## stannite-type CuMn2InSe4, biaxially strained by -0.75% in the (001) plane
r2SCAN+rVV10 results
mean atomic volume: 24.2 Å³ per atom

## Zr6FeIn2 (P-62m, No. 189)
SevenNet-l3i5 (machine-learned potential) results
B_0: 105 GPa

## YTiNbIr2 (I-4m2, No. 119)
PET-OMat-S (machine-learned potential) results
enthalpy of formation: -0.71 eV atom⁻¹

## In2GaAlSb4 (I-4)
DFT-LDA results
remark: doubtful: it includes the strain energy of another functional's geometry
enthalpy of formation: -0.11 eV atom⁻¹

## RhAlCu4 (P4/mmm, No. 123)
PET-OMAD-S (machine-learned potential) results
mean atomic volume: 12.1 Å³ per atom

## Ga5C3N (P63mc), on the lattice of Al5C3N
DFT (r2SCAN) results
average distance from each atom to its closest neighbor: 1.922 Å
avg. 1NN shell distance (Ga site): 1.959 Å

## Rb2SnCl6 (P-3m1, No. 164)
hybrid DFT (HSE06) results
calculated band gap: 3.91 eV
observed: Rb2SnCl6 (Fm-3m): optical gap = 4.42 eV (powder, diffuse reflectance)

## BaSnO3 (C2/m, No. 12)
DFT (r2SCAN) results
remark: without LO-TO splitting
highest-frequency Γ mode without LO–TO splitting: 689 cm-1
observed: BaSnO3 (cubic perovskite, Pm-3m): highest zone-centre phonon = 723 cm⁻¹ (single crystal, LO3 mode, flux-grown, far-IR spectroscopy)

## Au3Cu (P4/mmm, No. 123)
DFT (r2SCAN) results
mean density of states in a window of roughly ±0.2 eV centred on E_F: 0.276 states/eV per atom
average v_F: 11.64 10⁵ m/s
intraband plasma frequency ω_p (isotropic average): 8.734 eV
bare in-plane plasma frequency ω_p,ab: 8.862 eV
bare c-axis plasma frequency ω_p,c: 8.474 eV
direction-averaged ρλ: 8.470 10⁻¹⁶ Ω m²

## Zn2Sn2As3Sb (C2)
PET-MAD-S 1.6 (machine-learned potential) results
mean atomic volume: 26.7 Å³ per atom

## Zr2VRh (P4/mmm, No. 123)
DFT (r2SCAN) results
enthalpy of formation: -0.37 eV atom⁻¹

## Ga2AlP2As (P3m1), +3.6% biaxial strain in the (0001) plane
GFN1-xTB (tight binding) results
E_strained − E_unstrained: 23.61 meV per atom
mean in-plane stress (negative in compression): 4.462 GPa